PET-OMat-S (machine-learned potential) run on tetragonal Au2Nb3 [I4/mmm], 3 GPa (remark: without LO-TO splitting) finished: ω_max(Γ) = 203 cm-1
LDA run on 2H-WSe2 [P63/mmc], sheared by +3% between the [11-20] and [0001] axes (remark: without LO-TO splitting) finished: ω_max(Γ) = 310 cm-1; vs expt.: unstrained WSe2 (P63/mmc): highest zone-centre phonon = 310 cm⁻¹ (resonant Raman scattering)
r2SCAN run on hexagonal Mn2Ge [P63/mmc], (0001) biaxial strain, ε = +0.5% (remark: without LO-TO splitting) finished: ω_max(Γ) = 273 cm-1
PBEsol run on monoclinic CdSnZn2Te4 [C2/m] (remark: without LO-TO splitting) finished: ω_max(Γ) = 145 cm-1
r2SCAN run on Heusler MnFe2Si (remark: without LO-TO splitting) finished: ω_max(Γ) = 348 cm-1
GFN1-xTB (tight binding) run on WC-type ZrS [P-6m2], -1% biaxial strain in the (10-10) plane (remark: without LO-TO splitting) finished: ω_max(Γ) = 223 cm-1
LDA run on cubic Sr3MgO [Pm-3m] (remark: without LO-TO splitting) finished: ω_max(Γ) = 203 cm-1
MACE-MPA-0 (machine-learned potential) run on hexagonal Ta4Nb3 [P6/mmm], (0001) biaxial strain, ε = -1.2% (remark: without LO-TO splitting) finished: ω_max(Γ) = 314 cm-1
PBEsol run on orthorhombic Sn2OFBr [Cmme] (remark: without LO-TO splitting) finished: ω_max(Γ) = 417 cm-1
PBEsol run on monoclinic MgY4Se7 [Cm], +2% [010] uniaxial strain (remark: without LO-TO splitting) finished: ω_max(Γ) = 250 cm-1
PET-OMat-S (machine-learned potential) run on Mg6HgS6Se [R3m] (remark: without LO-TO splitting) finished: ω_max(Γ) = 385 cm-1
PBEsol run on ZnSe [Fm-3m], +3% biaxial strain in the (001) plane, other dimensions held (remark: without LO-TO splitting) finished: ω_max(Γ) = 91 cm-1; vs expt.: unstrained ZnSe (zincblende, F-43m): highest zone-centre phonon = 207 cm⁻¹ (Raman scattering)
HISS run on orthorhombic Ti2HfC3 [Immm] (remark: without LO-TO splitting) finished: ω_max(Γ) = 719 cm-1
rVV10 run on rhombohedral SnGe2Sb2Te6 [R3m], 4 GPa (remark: without LO-TO splitting) finished: ω_max(Γ) = 181 cm-1
MACE-MPA-0 (machine-learned potential) run on tetragonal Zr2NiAl8 [P4/mmm] (remark: without LO-TO splitting) finished: ω_max(Γ) = 370 cm-1
MACE-MPA-0 (machine-learned potential) run on Ca2ScC3 [Immm] (remark: without LO-TO splitting) finished: ω_max(Γ) = 1102 cm-1
LDA run on fct CoPt (remark: without LO-TO splitting) finished: ω_max(Γ) = 234 cm-1
r2SCAN run on rhombohedral Rb2InBiI6 [R-3], (11-20) biaxial strain, ε = -2.4% (remark: without LO-TO splitting) finished: ω_max(Γ) = 113 cm-1
r2SCAN run on tetragonal MoAs [P4/nmm], constrained to the MoSi lattice (remark: without LO-TO splitting) finished: ω_max(Γ) = 308 cm-1
SG4 run on tetragonal Hf2ZrRh [P4/mmm], +0.8% [110] uniaxial strain (remark: without LO-TO splitting) finished: ω_max(Γ) = 188 cm-1
MACE-MPA-0+D3(BJ) (machine-learned potential) run on P3S3O2 [I4/mmm] (remark: without LO-TO splitting) finished: ω_max(Γ) = 571 cm-1
PBEsol run on Ti2RuSi2 [Immm], -0.8% biaxial strain in the (001) plane (remark: without LO-TO splitting) finished: ω_max(Γ) = 535 cm-1
HSE06 run on quaternary Heusler MnCoNiSn [F-43m], (001) biaxial strain, ε = -0.5% (remark: without LO-TO splitting) finished: ω_max(Γ) = 233 cm-1
HSE06 run on KYIn2I5Cl [P1] (remark: without LO-TO splitting) finished: ω_max(Γ) = 247 cm-1